First-principles data

Sb4Te3Se3 [R3m] by rev-vdW-DF2 => formation energy -0.20 eV per atom
tetragonal Ga2GeTe [No. 122] by DFT (PBEsol) => computed least direct gap 0.24 eV
orthorhombic WInO4 [No. 65] by DFT (r2SCAN) => volume 12.1 Å³ per atom
rhombohedral Sn15ZrS32 [No. 166], (02-21) facet by DFT (r2SCAN) => surface energy 0.36 J/m²
KCaAsTe3 [P21/c] by hybrid DFT (HSE06) => computed least direct gap 1.50 eV
MgNi5As2 [Immm] by DFT (PBEsol) => formation energy -0.29 eV per atom
trigonal WTa3C2 [No. 164] by DFT (r2SCAN) => bulk modulus 286 GPa
La3SnO6 [R3] by DFT (r2SCAN) => volume 17.5 Å³ per atom
monoclinic GaK3Te3 [No. 14] by r2SCAN+rVV10 => static permittivity that screens a point charge 9.8
orthorhombic Ti2AlO5 [No. 63] by r2SCAN+U (remark: the magnetic order is undecided) => largest atomic moment 0.34 μB, magnetisation 0.13 T, lead of parallel spins over the best other order 1 meV per magnetic atom
V3Fe4Ga [R-3m] by DFT (r2SCAN) => bulk modulus 131 GPa
tetragonal W3B2 [No. 141] by DFT (r2SCAN) => formation energy -0.28 eV per atom
rhombohedral Cu3Pt5 [No. 166], S interstitial (S(i)) by DFT (r2SCAN) (remark: sensitive to the k-mesh) => binding energy of one added S atom -2.27 eV
monoclinic PdLaNaO3 [No. 12] by hybrid DFT (HSE06) => computed band gap 2.16 eV
tetragonal PtPd2Nb [No. 139], (001) facet by DFT (r2SCAN) => surface energy 2.08 J/m²
rhombohedral Hf3Y5N8 [No. 166] by DFT (r2SCAN) => net magnetic moment 0.00 μB per atom
CsCl-type USb by DFT (r2SCAN) => energy of the cheapest swap of two unlike atoms 2.63 eV
tetragonal In2MgO4 [No. 91] by DFT (r2SCAN) => computed least direct gap 2.12 eV
hexagonal Nb3ZrN4 [No. 187], neutral missing N atom (V(N)), under nitrogen-rich conditions by DFT (r2SCAN) => formation energy 4.14 eV
A15 Zr3Au [Pm-3n], (210) surface by DFT (r2SCAN) => surface energy 1.91 J/m²
tetragonal Rh2CuO4 [No. 141] by DFT (r2SCAN) => largest atomic moment 0.43 μB, magnetisation 0.15 T, size of the spin polarisation at Fermi level 94 %, lead of parallel spins over the best other order 11 meV per magnetic atom [experiment: ordered moment = 0.56 μB (for Cu, reduced by quantum fluctuations, at 4 K, by neutron diffraction, on a powder)]
monoclinic Cu8Ge3 [No. 12], F interstitial (F(i)) by DFT (r2SCAN) => binding energy of one added F atom 0.96 eV, volume that one added F atom takes up 17.4 Å³, change of the cell's net moment with one F atom added 0.00 μB
rhombohedral MoZr4C5 [No. 166] by DFT (PBEsol) => density 7.13 g/cm³, energy above competing phases 54 meV/atom, states at Fermi level 0.27 per eV per atom
cubic Ir7Mg4Ge6 [No. 229] by DFT (r2SCAN) => density 11.77 g/cm³, cohesive energy 5.18 eV/atom, states at Fermi level 0.405 per eV per atom